r2SCAN meta-GGA gives B2 NiTi (#221) a bulk modulus of 175 GPa. As measured, it has a bulk modulus of 140 GPa (B2).
rVV10 gives sphene (TiCaSiO$_{5}$) (#15) a bulk modulus of 127 GPa. Experiment gives it a bulk modulus of 131.4 GPa (titanite structure, A2/a, isothermal, high-pressure phase, fit to data above 3.6 GPa, K' fixed at 4, high-pressure X-ray diffraction).
optB86b-vdW gives Bi2ZnB2O7 (Pba2) a bulk modulus of 103 GPa.
vdW-DF-cx gives strontianite (SrCO3) (Pnma) a bulk modulus of 63 GPa. In experiments on SrCO3 (Pnma), the bulk modulus is 64 GPa (Brillouin scattering).
r2SCAN, Reuss's bound, as under hydrostatic pressure predicts that PbFeO$_{4}$B (#62) has a bulk modulus of 55 GPa.
revTPSS gives cubic SrTiO3 (Pm-3m) a bulk modulus of 180 GPa. Experimentally, it has a bulk modulus of 183 GPa (cubic, polycrystal, 293 K, isotropic average from single-crystal data).
PBEsol, Reuss's bound at 300 K, on the crystal relaxed again in that predicts that scheelite-type PbWO4 (I41/a) has a bulk modulus of 69 GPa. Measurements on it find a bulk modulus of 64 GPa (scheelite type, high-pressure unit-cell compression).
DFT (PBEsol) predicts that chalcopyrite SnZnAs$_{2}$ (#122) has a bulk modulus of 61 GPa.